Task: estimate the r2SCAN meta-GGA result for NbPt2 (space group #71).
Answer: mean interband ε2 from 800 to 2500 nm 23

Q: What does r2SCAN meta-GGA give for La2FeIrSi4 (space group #38)?
A: The states at Fermi level with spin-orbit coupling is 0.48 per eV per atom and the cohesive energy with spin-orbit coupling is 5.44 eV/atom.

Task: estimate the r2SCAN meta-GGA result for Zr2TiAg (space group #123).
Answer: nearest neighbours (Zr–Ti) 3.00 Å and nearest neighbours (Zr–Ag) 3.05 Å

Measurements on Fe0.7Ni0.3 (alloy, fcc, Fm-3m) find a saturation moment per atom of 1.16 μB (powder, 5 K, 5 μm single-crystal particles, magnetization curve extrapolation).
Q: What does r2SCAN meta-GGA give for Fe7Ni3 (space group #12)?
A: The magnetisation is 2.23 T and the spin polarisation at Fermi level is -60 %.

Q: What does r2SCAN meta-GGA give for FrBe2(BO3)F2 (space group #155)?
A: The electron density of states mass is 0.45 m_e, the effective density of conduction states at 300 K is 7.7e+18 per cm³, the distance to the next conduction band is 2.06 eV, the hole mass is 3.7 m_e, the hole density of states mass is 6.7 m_e and the effective density of valence states at 300 K is 4.4e+20 per cm³.

Q: What does r2SCAN+rVV10 give for Na3Ce2NpTe6 (space group #12)?
A: The volume is 33.2 Å³ per atom.

Task: estimate the r2SCAN meta-GGA result for Ba3Ag8In3 (space group C2/m).
Answer: elastic constant (C11) 70.7 GPa, elastic constant (C12) 41.7 GPa, elastic constant (C13) 31.7 GPa, elastic constant (C22) 69.6 GPa, elastic constant (C23) 40.8 GPa and elastic constant (C33) 58.4 GPa

Task: estimate the r2SCAN meta-GGA result for TiVRu (space group #156).
Answer: electrons per atom (filled shells, Ti 3d) 2.9, band centre from the Fermi level (filled shells, Ti 3d) -2.19 eV, electrons per atom (filled shells, V 3d) 3.9, band centre from the Fermi level (filled shells, V 3d) -1.75 eV, electrons per atom (filled shells, Ru 4d) 7.4 and band centre from the Fermi level (filled shells, Ru 4d) -2.96 eV

Task: estimate the r2SCAN meta-GGA result for Y6Mn2In (space group Immm).
Answer: nearest neighbours (Mn–Mn) 2.51 Å, nearest neighbours (Y–Mn) 2.91 Å and nearest neighbours (Y–In) 3.19 Å

Q: What does r2SCAN shifted to the HSE06 gap give for KBiGeO4 (space group #11)?
A: The refractive index at 589 nm (at 11° from c) is 1.85, the refractive index at 589 nm (along b) is 1.88 and the refractive index at 589 nm (at 34° from a) is 1.92.

Q: What does r2SCAN meta-GGA give for Ba16Nb5N19 (space group P-1)?
A: The shear modulus is 22.9 GPa, the Young's modulus is 61.2 GPa, the Poisson ratio is 0.33, the density is 5.74 g/cm³, the hydrostatic bulk modulus is 60.7 GPa and the universal anisotropy index is 0.85.

Task: estimate the r2SCAN meta-GGA result for Yb2CuGe6 (space group #12).
Answer: nearest neighbours (Cu–Ge) 2.39 Å, nearest neighbours (Ge–Ge) 2.46 Å and nearest neighbours (Yb–Ge) 2.98 Å

Task: estimate the r2SCAN+rVV10 result for YZrSb2 (space group R-3m).
Answer: plasma frequency 4.00 eV, rms Fermi velocity 5.36 ×10⁵ m/s, resistivity times mean free path 17.6 ×10⁻¹⁶ Ω m², lowest plasma frequency 3.81 eV, highest plasma frequency 4.09 eV and resistivity times mean free path along best axis 16.9 ×10⁻¹⁶ Ω m²

Task: estimate the r2SCAN meta-GGA result for SrGeO4H2 (space group #122).
Answer: electron mass (in the ab plane) 0.43 m_e and electron mass (along c) 0.46 m_e

Task: estimate the r2SCAN meta-GGA result for EuCu2Ga3 (space group #191).
Answer: colour CIELAB (L*) 84, colour CIELAB (a*) 0.00, colour CIELAB (b*) 8 and colour CIELAB (C*) 8

Experiment gives Mg10Si3O14(OH)4 (Pnn2) a volume of 8.94 Å³/atom (diffraction).
Q: What does r2SCAN meta-GGA give for Mg10Si3O14(OH)4 (space group Pnnm)?
A: The volume is 8.9 Å³ per atom.

Task: estimate the r2SCAN meta-GGA result for Nb2FeCoIr2Zn2 (space group P-4m2).
Answer: electrons per atom (filled shells, Ir 5d) 8.1, band centre from the Fermi level (filled shells, Ir 5d) -3.33 eV, electrons per atom (filled shells, Zn 3d) 9.9 and band centre from the Fermi level (filled shells, Zn 3d) -7.23 eV

Task: estimate the r2SCAN+U result for Cu3GeBr2F6 (space group #12).
Answer: electrons per atom (filled shells, Br 4p) 5.4, band centre from the Fermi level (filled shells, Br 4p) -3.23 eV, electrons per atom (filled shells, F 2p) 5.6 and band centre from the Fermi level (filled shells, F 2p) -4.91 eV

Task: estimate the r2SCAN shifted to the HSE06 gap result for LuTiO3Cl (space group #12).
Answer: refractive index at 589 nm (at 43° from c) 2.06, refractive index at 589 nm (along b) 2.08 and refractive index at 589 nm (at 26° from a) 2.12

Q: What does r2SCAN meta-GGA give for TiCuGe (space group Pnma)?
A: The quadrupole coupling size (Cu) is 4.54 MHz, the highest NQR line (Cu) is 2.48 MHz, the field gradient Vzz (Ge) is 6.34 ×10²¹ V/m², the field gradient's asymmetry (Ge) is 0.15, the quadrupole coupling size (Ge) is 30.1 MHz and the highest NQR line (Ge) is 5.00 MHz.

Q: What does r2SCAN meta-GGA give for Li2HfTiRh2Ge2 (space group #115)?
A: The electron mass (in the ab plane) is 1.4 m_e and the electron mass (along c) is 0.61 m_e.

Q: What does r2SCAN+U give for MgNiF4 (space group #109)?
A: The electron mass (in the ab plane) is 4.3 m_e and the electron mass (along c) is 6.2 m_e.

Q: What does r2SCAN meta-GGA give for Bi2MgTiO6 (space group P1)?
A: The electron density of states mass is 0.39 m_e, the effective density of conduction states at 300 K is 6e+18 per cm³, the distance to the next conduction band is 0.59 eV, the hole mass is 1.6 m_e, the hole density of states mass is 2.0 m_e and the effective density of valence states at 300 K is 7.2e+19 per cm³.

Task: estimate the r2SCAN+U result for FrTlNiF6 (space group #74).
Answer: Neel temperature 29 K, mean field temperature 83 K, Curie Weiss temperature -83 K, magnon bandwidth 22 meV, fastest magnon speed 12 km/s and slowest magnon speed 3.6 km/s

Task: estimate the r2SCAN meta-GGA result for Pd8PtSb2 (space group #71).
Answer: nearest neighbours (Pd–Sb) 2.68 Å and nearest neighbours (Pd–Pt) 2.74 Å

Task: estimate the r2SCAN meta-GGA result for ScAg2Sn (space group #59).
Answer: wavelength (dip in reflectance) 390 nm and reflectance (dip in reflectance) 40 %

Q: What does r2SCAN meta-GGA give for GdIrSi3 (space group #107)?
A: The formation energy is -0.83 eV per atom.

Q: What does r2SCAN+rVV10 give for AgSbH2F8 (space group #2)?
A: The mean electron effective mass is 0.66 electron masses.

Task: estimate the HSE06 hybrid DFT result for ZnFe(PO4)2 (space group #11).
Answer: sizes of the largest moments within atomic spheres (Fe) 3.88 μB and sizes of the largest moments within atomic spheres (O) 0.12 μB

Task: estimate the r2SCAN+rVV10 result for CrTe2 (space group #12).
Answer: states at Fermi level with spin-orbit coupling 0.29 per eV per atom

Q: What does r2SCAN meta-GGA give for La4Rh3Cu (space group #25)?
A: The states at the Fermi level per eV per atom of its element (La 5d) is 0.73, the states at the Fermi level per eV per atom of its element (La 4f) is 0.070, the states at the Fermi level per eV per atom of its element (Rh 4d) is 0.19 and the states at the Fermi level per eV per atom of its element (Cu 3d) is 0.067.

Q: What does r2SCAN meta-GGA give for Cr6AlSi (space group #200)?
A: The plasma frequency is 2.79 eV, the rms Fermi velocity is 2.92 ×10⁵ m/s and the resistivity times mean free path is 19.1 ×10⁻¹⁶ Ω m².